Calculations on tetragonal MgPbTi<sub>2</sub>O<sub>6</sub> [I4mm] with LDA+U (remark: doubtful: it relaxed to a cell whose proportions differ from the given one's by over 8%) yield an average volume per atom of 12.0 Å³/atom.

Calculations on neutral Ge<sub>Si</sub> (site 2 of 4) in monoclinic ordered PtGe<sub>0.375</sub>Si<sub>0.625</sub> [Pm] (32-site supercell, all Δμ = 0 relative to the elemental phases) with PET-OMat-S (machine-learned potential) yield a ΔE<sub>f</sub> of 0.37 eV.

Calculations on zinc-blende InSb [F-43m] with LDA yield an average volume per atom of 33.7 Å³/atom. Experimentally, it has a volume of 34.12 Å³/atom (diffraction).

Calculations on a (110) slab of orthorhombic Si<sub>2</sub>CGe [Pmc2<sub>1</sub>] (thickness t = 6.0 Å) with PBE+D3 yield an electron affinity (EA) of 4.47 eV.

Calculations on the (112̄0) surface plane of trigonal Cd₂AsBr [P3m1] (9.0-Å-thick slab) with PBE+D3 yield an ionisation energy of 5.14 eV.

Calculations on a (010) slab of orthorhombic TaWSi<sub>4</sub> [Cmmm] (thickness t = 11.9 Å) with r2SCAN yield a specific surface energy of 2.31 J m-2.

With PBEsol, we obtain for rhombohedral ordered PbS<sub>0.6</sub>Se<sub>0.4</sub> [R-3m] an E<sub>f</sub> of -0.55 eV/atom.

With MACE-MPA-0 (machine-learned potential), we obtain for a neutral H interstitial in AlB2-type TaB2 [P6/mmm] (24-atom cell, Ta-rich) a ΔE<sub>f</sub> of 1.43 eV.

Calculations on Li substituting for Zn in Mg2ZnO3 [C2/c] (1 in 6) with PBE yield a ΔE<sub>sub</sub> of 0.00 eV.

Calculations on P substituting for Se in Cd2SeTe [R3m] (1 in 7) with PBE yield a calculated largest energy gap near the Fermi level of 0.319 eV and a calculated occupied-unoccupied gap of 0.000 eV.

Calculations on a (100) slab of orthorhombic ZrO<sub>2</sub> [Pca2<sub>1</sub>] (thickness t = 10.5 Å) with PBEsol yield a calculated band gap E<sub>g</sub> of 3.55 eV. Experiment gives bulk ZrO2 (phase not stated) a band gap of 5.8 eV (indirect).

Calculations on the (010) surface of Cd2SnO4 [Pbam] (14.9 Å film) with LDA yield a calculated direct band gap of 0.457 eV.

With PBEsol, we obtain for the (110) surface of zinc-blende AlAs [F-43m] (10.1 Å film) a specific surface energy of 0.81 J m-2.

With r2SCAN, we obtain for the (11-20) surface of K2PtSi2 [P-3m1] (5.7 Å film) an average nearest-neighbor distance of 2.606 Å, a vertical distance between the film's topmost and bottommost nuclei of 2.987 Å and a minimum atomic pair distance r<sub>min</sub> of 2.135 Å.

With PET-OMAD-S+D3(BJ) (machine-learned potential), we obtain for Al2SeS [P63mc] (remark: without LO-TO splitting) a highest phonon wavenumber at q = 0 (without LO–TO splitting) of 480 cm-1.

With PBE+D3(BJ), we obtain for a neutral Li interstitial in CuAu-ordered InAlAs2 [P-4m2] (32-atom cell, from the pure elements) (remark: doubtful: it includes the strain energy of another functional's geometry) a ΔE<sub>f</sub> of -0.01 eV.